[GGA-PBEsol] Co2Ir4MoTa in C2, #5, superlattice with 2/2 periodicity: electronic density of states near the Fermi level (within about 0.4 eV) = 0.674 states/eV per atom
[GGA-PBEsol] CoFeMgNb in P4/mmm, #123, superlattice with 2/2 periodicity: electronic density of states near the Fermi level (within about 0.4 eV) = 0.648 states/eV per atom
[GGA-PBEsol] AuPdTa5V in Pm, #6, superlattice with 2/2 periodicity: electronic density of states near the Fermi level (within about 0.4 eV) = 1.054 states/eV per atom, spin polarization near EF = 7.65 %, largest atomic spin magnetic moment = 0.812 μ_B
[r²SCAN+SOC] HfNZnZr in Amm2, #38, superlattice with 1/1 periodicity: electronic density of states near the Fermi level (within about 0.4 eV) = 0.393 states/eV per atom
[GGA-PBEsol] FeGe3Pr in I4mm, #107: electronic density of states near the Fermi level (within about 0.4 eV) = 1.647 states/eV per atom, spin polarization near EF = 72.65 %, largest atomic spin magnetic moment = 1.958 μ_B
[r2SCAN meta-GGA] TaMo3 in P4/mmm: electronic density of states near the Fermi level (within about 0.4 eV) = 0.483 states/eV per atom
[rev-vdW-DF2] SSeV in P3m1, #156, superlattice with 3/3 periodicity: electronic density of states near the Fermi level (within about 0.4 eV) = 0.634 states/eV per atom, spin polarization near EF = 5.00 %, largest atomic spin magnetic moment = 0.543 μ_B
[r2SCAN meta-GGA] ZrNbC in P3m1, 3 + 3 superlattice: electronic density of states near the Fermi level (within about 0.4 eV) = 0.691 states/eV per atom
[WC] CoGa2MgSr in P4/mmm, #123: electronic density of states near the Fermi level (within about 0.4 eV) = 0.590 states/eV per atom
[r2SCAN meta-GGA] AgAl in P21/m: electronic density of states near the Fermi level (within about 0.4 eV) = 0.223 states/eV per atom
[GGA-PBEsol] Ag3HgMg2 in P-3m1, #164: electronic density of states near the Fermi level (within about 0.4 eV) = 0.257 states/eV per atom
[LAK] AuGaZr in P6_3/mmc, #194: electronic density of states near the Fermi level (within about 0.4 eV) = 0.637 states/eV per atom
[r2SCAN meta-GGA] SSc2Te in R3m, #160: electronic density of states near the Fermi level (within about 0.4 eV) = 0.354 states/eV per atom
[GGA-PBEsol] SrNi2Ge in Pmmn (remark: doubtful: the average over energy may be far from the value at the Fermi level itself, and can even change the other way): electronic density of states near the Fermi level (within about 0.4 eV) = 0.514 states/eV per atom
[r2SCAN meta-GGA] Au6CuIn2Pd in P3m1, #156, superlattice with 2/2 periodicity: electronic density of states near the Fermi level (within about 0.4 eV) = 0.343 states/eV per atom
[mTASK] AgAu8InLa2 in P-4m2, #115, superlattice with 2/2 periodicity: electronic density of states near the Fermi level (within about 0.4 eV) = 0.379 states/eV per atom
[r2SCAN meta-GGA] Hf2InMg in P4/mmm, #123: electronic density of states near the Fermi level (within about 0.4 eV) = 0.766 states/eV per atom
[optB86b-vdW] BaNiPdGa in P2/m, 1 + 1 superlattice: electronic density of states near the Fermi level (within about 0.4 eV) = 0.570 states/eV per atom
[GGA-PBEsol] Cd5Y in Cmmm, #65: electronic density of states near the Fermi level (within about 0.4 eV) = 0.451 states/eV per atom
[HSEsol] A15 SnV3: electronic density of states near the Fermi level (within about 0.4 eV) = 0.898 states/eV per atom
[GGA-PBEsol] HfInN2 in P4/nmm, #129, superlattice with 2/2 periodicity: electronic density of states near the Fermi level (within about 0.4 eV) = 0.206 states/eV per atom
[PBEsol+SOC] Co2GeMn in Fm-3m, #225: electronic density of states near the Fermi level (within about 0.4 eV) = 0.409 states/eV per atom, largest atomic spin magnetic moment = 2.993 μ_B, largest orbital moment magnitude on any atom = 0.028 μ_B [observed: ordered moment = 3.25 μB (for Mn, XMCD)]
[MS0] TiCu3 in Pmmn: electronic density of states near the Fermi level (within about 0.4 eV) = 0.540 states/eV per atom
[r²SCAN-L] AuCuIn2Pd6 in C2, #5, superlattice with 1/1 periodicity: electronic density of states near the Fermi level (within about 0.4 eV) = 0.402 states/eV per atom
[r2SCAN meta-GGA] CHf2Zr2 in P4/mmm, #123, superlattice with 1/1 periodicity: electronic density of states near the Fermi level (within about 0.4 eV) = 1.035 states/eV per atom
[optB88-vdW] half-Heusler PtSbYb: electronic density of states near the Fermi level (within about 0.4 eV) = 0.680 states/eV per atom
[HSE06 hybrid DFT] Ni2BC in Amm2, 1 + 1 superlattice: electronic density of states near the Fermi level (within about 0.4 eV) = 0.288 states/eV per atom, maximum phonon frequency at Γ (simulation cell) = 1030 cm-1
[r²SCAN+SOC] AlAuCuSc4Zn in R3m, #160, superlattice with 1/1 periodicity: electronic density of states near the Fermi level (within about 0.4 eV) = 0.702 states/eV per atom
[r2SCAN meta-GGA] TaNbCo in P4/nbm, 2 + 2 superlattice: electronic density of states near the Fermi level (within about 0.4 eV) = 0.899 states/eV per atom
[vdW-DF-C09] HfNTiZr in Cm, #8, superlattice with 2/2 periodicity: electronic density of states near the Fermi level (within about 0.4 eV) = 0.740 states/eV per atom
[HSE06 hybrid DFT] GeSnY2 in C2/m, #12, superlattice with 2/2 periodicity: electronic density of states near the Fermi level (within about 0.4 eV) = 0.412 states/eV per atom
[GGA-PBEsol] FeNi4Pd in P-3m1, #164, superlattice with 1/1 periodicity: electronic density of states near the Fermi level (within about 0.4 eV) = 1.359 states/eV per atom, spin polarization near EF = -54.31 %, largest atomic spin magnetic moment = 2.551 μ_B